Simulation summary

According to SevenNet-0 (machine-learned potential), hexagonal Sc₄LiPb (space group No. 187) has a bulk modulus of 55 GPa.
According to PET-OMat-S (machine-learned potential), hexagonal GdPt₅ (space group No. 191) has a bulk modulus of 180 GPa.
At the MACE-MPA-0 (machine-learned potential) level, tetragonal ZrSiN₂ (space group No. 123) shows a bulk modulus of 238 GPa.
According to SevenNet-0 (machine-learned potential), Au has a bulk modulus of 135 GPa. Experiment gives Au (Fm-3m) a bulk modulus of 167 GPa.
At the EAM (force field) level, tetragonal Pt₂Co₃Ni₃ (space group No. 99) shows a bulk modulus of 201 GPa.
At the DFT (PBEsol) level, NaLi5P2 (space group P3m1) shows a bulk modulus of 37 GPa.
At the SevenNet-l3i5+D3(BJ) (machine-learned potential) level, monoclinic TiC₃O₈ (space group No. 5) shows a bulk modulus of 68 GPa.
According to SevenNet-0 (machine-learned potential), orthorhombic CdZn₁₁ (space group No. 25) has a bulk modulus of 66 GPa.
According to PET-OMat-S (machine-learned potential), RuNi4Si10 (space group Immm) has a bulk modulus of 156 GPa.
At the PET-OMat-S (machine-learned potential) level, cubic SiSb (space group No. 225) shows a bulk modulus of 69 GPa.
At the PET-OMat-S (machine-learned potential) level, orthorhombic Hg₂MgSeTe₂ (space group No. 44) shows a bulk modulus of 36 GPa.
According to PBE+D3, B1 MgTe (started as P3121) has a bulk modulus of 50 GPa.
At the PET-OMat-S (machine-learned potential) level, hexagonal Ni₆GaSi₂ (space group No. 189) shows a bulk modulus of 187 GPa.
At the SevenNet-0 (machine-learned potential) level, rhombohedral CsAuC₂N₂ (space group No. 148) shows a bulk modulus of 12 GPa.
According to PET-OMAD-S (machine-learned potential), WSnO4 (space group Cmmm) has a bulk modulus of 188 GPa. Experiment gives WSnO4 (Pnna) a bulk modulus of 73.6 GPa (synchrotron powder XRD in a diamond-anvil cell).
At the SevenNet-0 (machine-learned potential) level, rhombohedral LuAl₃O₆ (space group No. 146) shows a bulk modulus of 190 GPa.
According to PET-OMat-S (machine-learned potential), orthorhombic AuPtAl₄ (space group No. 66) has a bulk modulus of 116 GPa.
At the DFT-LDA level, rhombohedral Sb₂Te₂S (space group No. 160) shows a bulk modulus of 49 GPa.
According to DFT-LDA, rock-salt HfN (on the lattice of ScN) has a bulk modulus of 337 GPa. Measurements on unstrained HfN (Fm-3m) find a bulk modulus of 260 GPa.
At the DFT (PBEsol) level, body-centered tetragonal In (remark: doubtful) shows a bulk modulus of 45 GPa. In the lab, it shows a bulk modulus of 41.1 GPa (fct).
According to PET-OMAD-S (machine-learned potential), rhombohedral Nb₄VC₅ (space group No. 166) has a bulk modulus of 274 GPa.
At the SevenNet-l3i5 (machine-learned potential) level, orthorhombic WSnS₂Te₂ (space group No. 44) (remark: doubtful: it relaxed to a cell whose proportions differ from the given one's by over 8%) shows a bulk modulus of 12 GPa.
At the DFT-LDA level, Ni shows a bulk modulus of 255 GPa. Experimentally, it has a bulk modulus of 186 GPa (isothermal).
According to DFT (PBEsol), rhombohedral Ca₆PAs₃ (space group No. 166) has a bulk modulus of 40 GPa.
At the DFT (PBE) level, hexagonal Li₃As (space group No. 194) shows a bulk modulus of 35 GPa.
According to DFT-LDA, LaYS3 (space group P3m1) has a bulk modulus of 73 GPa.
At the GFN1-xTB (tight binding) level, rhombohedral Ga₅AlN₆ (space group No. 146) shows a bulk modulus of 98 GPa.
At the MACE-MPA-0 (machine-learned potential) level, Nb2RuAg (space group P4/mmm) shows a bulk modulus of 146 GPa.
At the MEAM (force field) level, monoclinic Pt₇Ni (space group No. 10) shows a bulk modulus of 276 GPa.
At the MACE-MPA-0 (machine-learned potential) level, PdFe2Co (space group P3m1) shows a bulk modulus of 161 GPa.
According to r2SCAN meta-GGA, rhombohedral Mg₂SnSiO₆ (space group No. 146) has a bulk modulus of 176 GPa.
At the DFT (PBE) level, BiSb (space group R3m) shows a bulk modulus of 32 GPa.